Computed values

Crystal	Symmetry	Functional	Formation energy per atom [eV/atom]	measured
Cs2HfI6	P-3m1, trigonal	r2SCAN+rVV10	-1.44	-
Zr3Te	Pm-3m	r²SCAN	-0.38	-
Ca3SiBr3	Pm-3m	PBEsol	-1.39	-
ScHIBr	Cmc21	HSE06+D3	-1.35	-
ordered KBr0.5Cl2.5	R-3m, rhombohedral	r2SCAN+rVV10	-1.23	-
Lu2S	R-3m	r²SCAN	-1.34	-
Na4AuPbSb	R3m, rhombohedral	r²SCAN	-0.35	-
Mo2Se3S	P3m1	r2SCAN+D4	-0.81	-
Cs2GeS3	C2/m, monoclinic	r2SCAN+rVV10	-1.16	-
layered LiCrO2	-	HSE06	-2.34	-
SrCu2O2	Fmmm, orthorhombic	r²SCAN	-1.36	-
NaSc4Se5	Immm, orthorhombic	r2SCAN+rVV10	-1.83	-
Cs3HgH4Cl	I4/mcm, tetragonal	r2SCAN+rVV10	-0.66	-
CaPbO3	C2/m, monoclinic	r²SCAN	-1.73	-
K2NiP	Amm2	r2SCAN+rVV10	-0.34	-
PON	Pnma	HSE06	-1.18	PON (alloy, I-42d): formation enthalpy -371.7 kJ/mol (298 K, high-temperature solution calorimetry in sodium molybdate melt)
NaGeClF2	P21/m	r2SCAN+rVV10	-2.18	-
Nb6PtCu	Pm-3, cubic	r²SCAN	-0.21	-
Bi2In2Te2Se3	R-3m, rhombohedral	optB86b-vdW	-0.34	-
N2O5	C2/c, monoclinic	r2SCAN+rVV10	-0.19	N2O5 (solid, P63/mmc): formation enthalpy -43.1 kJ/mol (298 K)
Hg2CdSbF6	P-31m	r2SCAN+rVV10	-1.88	-
MgCo4Ge3	R3, rhombohedral	r²SCAN	-0.04	-
Na2Li2BaP2	R-3m, rhombohedral	r2SCAN+rVV10	-0.82	-
rutile MnF2	P42/mnm, tetragonal	r2SCAN+U	-2.95	formation enthalpy -190 kcal/mol (298 K)